{"compound": "GaCs2F5", "space_group": "Pnma", "method": "r2SCAN+rVV10", "magnetic moment [μB per atom]": 0.00}
{"compound": "Sn3Pb (102) surface", "space_group": "P-4m2", "method": "DFT-r2SCAN", "γ_surf [J/m2]": 0.56}
{"compound": "Nb2B3 (131) surface", "space_group": "Cmcm", "method": "DFT-r2SCAN", "work function Φ [eV]": 4.29}
{"compound": "Zn2CdMgTe4", "space_group": "I-4", "method": "DFT-HSE06", "computed lowest direct bandgap [eV]": 2.29, "computed Eg (with SOC) [eV]": 1.99}
{"compound": "ordered Mg0.8Zn0.2Se", "space_group": "P2_1", "system": "neutral selenium monovacancy, Se-rich limit", "method": "DFT-HSE06", "formation enthalpy [eV]": 4.12}
{"compound": "K2GeTe4", "space_group": "P2_1/c", "method": "DFT-HSE06", "computed lowest direct bandgap [eV]": 1.89, "computed Eg (with SOC) [eV]": 1.71}
{"compound": "BiAl2P", "space_group": "I-42d", "method": "r2SCAN+rVV10", "ΔHf [eV atom⁻¹]": -0.30}
{"compound": "Al4In4Cu8PTe15", "space_group": "P1", "method": "DFT-r2SCAN", "average volume per atom [Å3/atom]": 28.2}
{"compound": "MgTeO4", "space_group": "P2/c", "method": "HSE06+D3", "computed lowest direct bandgap [eV]": 4.05, "computed Eg (with SOC) [eV]": 3.94, "crystal density [g/cm3]": 5.59, "energy relative to the most stable decomposition products [meV per atom]": -55}
{"compound": "CdCu2GeTe2S2 (110) surface", "space_group": "Pmn2_1", "method": "DFT-r2SCAN", "γ_surf [J/m2]": 0.23}
{"compound": "AlCd2CuTe4", "space_group": "I-42m", "method": "the study of doping limits (r2SCAN, against HSE06's band edges)", "CBM energy minus n-type Fermi-level pinning energy [eV]": 0.78, "p-type dopability limit above the valence band edge [eV]": 0.33, "minimum of the electron and hole doping limits [eV]": 0.33}
{"compound": "Pt2MnTi", "space_group": "I4/mmm", "method": "DFT-r2SCAN", "average volume per atom [Å3/atom]": 15.0}
{"compound": "BeTiF6", "space_group": "Fm-3m", "system": "no spin", "method": "PBE0", "average volume per atom [Å3/atom]": 11.7}
{"compound": "Al4Pd2Mn", "space_group": "R-3m", "method": "DFT-r2SCAN", "magnetic moment [μB per atom]": 0.00}
{"compound": "orthorhombic InAgS2", "method": "r2SCAN+rVV10", "lowest energy change on exchanging the positions of two dissimilar atoms [eV]": 1.17}
{"compound": "BiLuSr2O6", "space_group": "P2_1/c", "method": "DFT-HSE06", "computed E_gap [eV]": 3.67}
{"compound": "Zn16Si7CO32", "space_group": "Cm", "method": "r2SCANh", "computed E_gap [eV]": 4.33}
{"compound": "MoSeS", "space_group": "P-3m1", "system": "antimony substitutional on selenium", "method": "a hydrogen-like model (on r2SCAN+rVV10's band mass)", "remark": "a hydrogen-like estimate", "acceptor transition level relative to the valence band maximum [eV]": 0.10, "depth of the deepest CTL from the closest band edge [eV]": 0.10}
{"compound": "V2Ni2O7", "space_group": "P2_1/c", "system": "neutral oxygen monovacancy, O-rich limit", "method": "r2SCAN+U", "formation enthalpy [eV]": 3.40}
{"compound": "IrGa3Hg8Cu4S16", "space_group": "I-4", "method": "DFT-r2SCAN", "average volume per atom [Å3/atom]": 22.0}
{"compound": "rock-salt SnTe", "space_group": "Fm-3m", "system": "start: HSE06", "method": "G0W0@HSE06", "minimum direct G0W0 band gap (HSE06 starting point) [eV]": 0.22, "smallest vertical gap relative to the band gap Eg, both from HSE06-based G₀W₀ [eV]": 0.00, "lab value": "band gap = 0.18 eV (NaCl type, at L)"}
{"compound": "TlKO", "space_group": "C2/m", "method": "r2SCAN+rVV10", "average volume per atom [Å3/atom]": 22.7, "lab value": "volume = 23.41 Å³/atom (diffraction)"}
{"compound": "Sn5Te7", "space_group": "C2/m", "method": "r2SCAN+rVV10", "remark": "with most of the surface rearranged", "elongation of the Wulff shape": 1.28, "flatness of the equilibrium crystal shape": 1.24, "surface area fraction of the dominant form on the equilibrium crystal shape [%]": 25, "mean specific surface energy of the Wulff polyhedron [J/m2]": 0.324, "energy of formation for a particle 5 nanometres in size [eV atom⁻¹]": -0.117, "equilibrium morphology sphericity": 0.92}
{"compound": "beta-Ga2Se3", "system": "copper substitutional on gallium", "method": "the study of a defect (r2SCAN, against HSE06's band edges, with one trapped carrier's self-interaction removed)", "ΔEf of the defect at midgap under optimal growth conditions for its formation [eV]": 0.28, "defect formation energy at mid-gap on the lowest-energy site under the most favorable growth conditions [eV]": 0.28}
{"compound": "Ag2Mg2Li (110) surface", "space_group": "I4/mmm", "method": "DFT-r2SCAN", "work function Φ [eV]": 3.81}
{"compound": "Nb8Lu7SrC16", "space_group": "P-1", "method": "DFT-r2SCAN", "magnetic moment [μB per atom]": 0.00}
{"compound": "NiHf3C (011) surface", "space_group": "Cmcm", "method": "DFT-r2SCAN", "energy of hydrogen adsorption with the regularized-restored SCAN (r²SCAN) functional [eV]": -1.173}
{"compound": "HgCd2Te3", "space_group": "I-4m2", "method": "r2SCAN+rVV10", "crystal density [g/cm3]": 6.46, "cohesive energy [eV atom⁻¹]": 2.21}
{"compound": "antifluorite K2O", "method": "r2SCAN+rVV10", "crystal density [g/cm3]": 2.48, "cohesive energy [eV atom⁻¹]": 2.78, "lab value": "density = 2.32 g/cm³ (CaF2 type), cohesive energy = 188.8 kcal/mol (experimental atomization energy per formula unit)"}
{"compound": "Zr2Hf2N3 (10-17) surface", "space_group": "R-3m", "method": "RPBE", "DFT-RPBE adsorption energy Ead of molecularly adsorbed N2 [eV]": -2.32}
{"compound": "Fe5P4O16", "space_group": "P-1", "method": "DFT-HSE06", "ΔHf [eV atom⁻¹]": -2.12}
{"compound": "BeZnGe2N4", "space_group": "I-4", "method": "an optimally tuned hybrid (PBE-based, with a spin-orbit correction)", "computed energy difference ΔEg between the smallest direct and fundamental band gaps using the optimally tuned (OT) hybrid [eV]": 0.00}